Computed values

Formula; Symmetry; System; Functional; Remark; Theoretical band-gap energy [eV]; lab value
TlBiTe2; R-3m, rhombohedral; -; OFR2; -; 0.47; -
zero-dimensional perovskite Cs4PbBr6; R-3c, rhombohedral; -; r2SCAN+D4; -; 4.28; optical gap 3.94 eV (single crystal, 295 K, optical absorption)
Tl2TeI6; P21/c; on the r2SCAN+rVV10 structure; G0W0@HSE06; -; 2.54; optical gap 1.47 eV (optical)
AgAlTe2; I-42d, tetragonal; -; DFT (LDA); -; 1.10; band gap 2.27 eV (chalcopyrite, 300 K)
La2O2Te; I4/mmm, tetragonal; on the r2SCAN structure; TASK; -; 3.21; -
hexagonal perovskite Ba5Nb4O15; -; on the r2SCAN structure; QSGW; -; 5.44; band gap 3.59 eV (powder, UV-vis diffuse reflectance)
H4B2O4; P21/c; -; r2SCANh; -; 6.07; -
CsGdHgSe3; Cmcm; -; DFT-HSE06; -; 2.35; band gap 2.54 eV (orthorhombic, single crystal, (010) face)
antifluorite Li2Te; Fm-3m; -; B3LYP; -; 3.85; -
α-ThSi2-type LaSi2; I41/amd; on the HSE06 structure; HSE06 with spin-orbit coupling; -; 0.00; band gap 0 eV (tetragonal, a metal, no gap)
B1 LiCl; -; -; PBE0; -; 8.50; band gap 9.4 eV (NaCl structure)
PbCrO4; P21/c; on the r2SCAN structure; PBE0; -; 3.56; band gap 2.3 eV (monazite, monoclinic P21/n, optical absorption)
zinc-blende AlAs; F-43m; on the r2SCAN structure; HSE06 with spin-orbit coupling; -; 1.99; band gap 2.16 eV (298 K)
defect chalcopyrite CdGa2S4; I-4; on the r2SCAN structure; G0W0@HSE06; -; 3.93; band gap 3.44 eV (defect chalcopyrite, 298 K)
NZP-type RbTi2(PO4)3; -; -; r2SCAN+D4; -; 3.22; -
rock-salt CaSe; Fm-3m; on the r2SCAN+rVV10 structure; evGW0; -; 4.27; band gap 3.85 eV (NaCl structure, 2 K, indirect, X-Gamma)
Mg2Pb; Fm-3m, cubic; on the r2SCAN structure; DD-r2SCANH; without spin–orbit coupling, which may invert its bands; 0.43; -
rhombohedral LaAlO3; -; -; r2SCAN0; -; 6.42; band gap 5.6 eV (single crystal, optical measurement)
CsCdAuS2; Cmme; -; r2SCANh; -; 3.19; CsCdAuS2 (orthorhombic): band gap 3.06 eV
Li2WO3(TeO3); P2_1/c, monoclinic; -; DFT-PBE; -; 3.54; -
OsGe2; C2/m, monoclinic; -; B3LYP; -; 0.72; -
BiCdO2Cl; P2_1/m, monoclinic; -; PBE0; -; 4.72; -
BaSnS2; P21/c; on the r2SCAN+rVV10 structure; DD-r2SCANH with spin-orbit coupling; -; 2.74; band gap 2.4 eV (monoclinic)
CdSc2S4; Fd-3m, cubic; on the r2SCAN structure; PBE0; -; 2.65; band gap 2.3 eV (spinel)